Simulation summary

HSEsol gives NiCo₅ in Cmmm, No. 65 (under uniaxial strain of -0.8% in the [100] direction) a theoretical VBM–CBM gap of 0.00 eV.
HSE06 hybrid DFT gives CuO in P6₃mc, No. 186 a theoretical VBM–CBM gap of 0.00 eV.
HSE06+D3(BJ) predicts that alpha-N in Pa-3 (-3.6% uniaxial strain along [110], other dimensions held) has a theoretical VBM–CBM gap of 9.30 eV. When N2 (Pa-3) is measured, the optical gap is 8.5 eV (film, 6 K, VUV absorption).
DFT-LDA predicts that Ge₂HfSiO₈ in Pmmm, No. 47 has a theoretical VBM–CBM gap of 1.66 eV.
HSE06 hybrid DFT predicts that LaCmBr₃Cl₃ in P6̄, No. 174 (under uniaxial strain of +1.5% in the [112̄0] direction) has a theoretical VBM–CBM gap of 4.92 eV.
HSE06 hybrid DFT gives FeMnYGe₂ in I4̄m2, No. 119 a theoretical VBM–CBM gap of 0.00 eV.
MS-B86bl gives ZnHgMgTe₃ in Imm2, No. 44 ([010], [001] shear strain component = +1.8%) a theoretical VBM–CBM gap of 0.85 eV.
r2SCAN meta-GGA predicts that Li₁₄P₂N₆O₃ in P3̄, No. 147 (+1.2% (0001) biaxial strain) has a theoretical VBM–CBM gap of 4.40 eV.
r2SCAN meta-GGA gives CrRb₃Se₄ in I4̄3m, No. 217 a theoretical VBM–CBM gap of 0.00 eV.
HSE06 hybrid DFT gives CrO in P4₂/mmc, No. 131 (-2.4% (001) biaxial strain) a theoretical VBM–CBM gap of 3.04 eV.
SCAN+rVV10 gives Zr₄S₆SeTe in P3m1, No. 156 a theoretical VBM–CBM gap of 0.00 eV.
HSE06 hybrid DFT gives In₆NiCoPd₄ in I4/mmm, No. 139 a theoretical VBM–CBM gap of 0.00 eV.
GFN1-xTB (tight binding) gives WSSe in Pm, No. 6 (remark: doubtful: it relaxed to a cell whose proportions differ from the given one's by over 8%) a theoretical VBM–CBM gap of 1.52 eV. Experimentally, WSSe (P3m1) has an optical gap of 1.89 eV (film, 1 layer, 4 K, reflectance contrast and photoluminescence).
B1WC predicts that NaSrHfNbO6 in F-43m has a theoretical VBM–CBM gap of 3.89 eV.
HSE06 hybrid DFT predicts that Mg₂SnPb₂Se₅ in I4mm, No. 107 has a theoretical VBM–CBM gap of 1.01 eV.
HSE06 hybrid DFT predicts that W₂SnSe₄Te₂ in P3m1, No. 156 has a theoretical VBM–CBM gap of 0.00 eV.
HSE06 hybrid DFT predicts that Y3Ru2In in P4/mmm (-1% uniaxial strain along [100]) has a theoretical VBM–CBM gap of 0.00 eV.
HSE06 hybrid DFT gives Ni₂B in I4/mcm, No. 140 (under uniaxial strain of +1% in the [001] direction) a theoretical VBM–CBM gap of 0.00 eV. Experiment gives unstrained Ni2B (I4/mcm) a band gap of 0 eV (metallic, no gap).
HSE06 hybrid DFT predicts that TlCs₂Cl₅ in I4mm, No. 107 (under uniaxial strain of +0.75% in the [110] direction) has a theoretical VBM–CBM gap of 3.62 eV.
PBEsol+DMFT gives ZnPdLa₂P₂O₂ in P4̄m2, No. 115 a theoretical VBM–CBM gap of 0.00 eV.
GGA-PBEsol gives PbCdSSe in R3m, No. 160 a theoretical VBM–CBM gap of 0.89 eV.
MS2 predicts that Li₂SiSeO₆ in R3, No. 146 has a theoretical VBM–CBM gap of 3.76 eV.
GGA-PBEsol gives Tl₃AuTi₄ in P4/mmm, No. 123 a theoretical VBM–CBM gap of 0.00 eV.
HLE17 predicts that C₃H₉ClSi in P2₁/m, No. 11 (at a pressure of 4 GPa) has a theoretical VBM–CBM gap of 7.36 eV.